compound  symmetry  system  theory  volume [Å³/atom]  experiment
Al2GaBP4  R3m  -2.4% isotropic strain within the (0001) plane  r2SCAN  17.6  -
In2AgCuSe4  I-4  -  r2SCAN+SOC  26.2  -
Cs2NaAsBr6  Fm-3m  -  MACE-MPA-0 (machine-learned potential)  35.9  -
B4 MgSe  -  +1.2% isotropic strain within the (11-20) plane  PBEsol  26.4  -
LaSeAt  R-3m  -  SCAN+rVV10  38.8  -
CuTiZr  Imma  -  r2SCAN  17.2  -
Cu2BeGeSe4  I-42m  -  r2SCAN  20.3  -
AgPd2V  P4/mmm  -  r2SCAN+rVV10  14.8  -
HfPd6Zn  P4/mmm  -  LDA  14.4  -
zinc-blende GaP  F-43m  -  PBEsol  20.1  volume = 20.24 Å³/atom (diffraction)
Cu2SiSeTe2  Cmc21  -  PET-OMat-S (machine-learned potential)  24.7  -
NiCu5Pt2  I4/mmm  +1% isotropic strain within the (100) plane  PET-OMAD-S (machine-learned potential)  12.3  -
Bi4Mg4Rb3K  I4mm  -  SCAN  35.4  -
Ni4Ir2NbTa5  I4/mmm  -  SOGGA  14.4  -
HgCdSr4As4  Cm  +0.5% isotropic strain within the (001) plane  PBEsol  28.0  -
La2LuScO6  P21/c  -  r2SCAN  14.0  -
CdO  F-43m  P = 3 GPa  PET-OMat-S (machine-learned potential)  16.6  CdO (Fm-3m) at ambient pressure: volume = 12.95 Å³/atom (diffraction)
GaInBP3  Imm2  -  PBEsol  18.4  -
1T-NbTe2  P-3m1  -  rVV10  28.0  NbTe2 (C2/m): volume = 26.20 Å³/atom (diffraction)
Sc2MgSiO6  I4/m  -  PBEsol  9.4  -
NaLuAs2O6  R3  -  WC  13.1  -
Rh3ZrB  Pm-3m  -  optB88-vdW  14.3  -
ZnPt2Ba2  Immm  -  r2SCAN  26.0  -
MoAgNi2  I4/mmm  -  PBEsol  13.0  -
In2VAsO8  Amm2  -  TM  13.3  -
Hg2Tl2RbCsS4  P2  -  r2SCAN+D4  33.9  -
AuCs2F  R-3m  -  vdW-DF2  37.3  -
In2Ni4Ti4SbP  I-4  -  PET-OMat-S+D3(BJ) (machine-learned potential)  16.0  -
PtIr2Ti3  P4/mmm  -  r2SCAN  15.1  -
BS  Fmm2  -  r2SCAN+rVV10  13.9  -
ScSi2  Cmcm  -  SG4  16.1  ScSi2 (P6/mmm): volume = 14.97 Å³/atom (diffraction)
VPt  P4/mmm  +2% uniaxial strain along [001]  optB88-vdW  14.5  unstrained VPt (P4/mmm): volume = 14.08 Å³/atom (diffraction)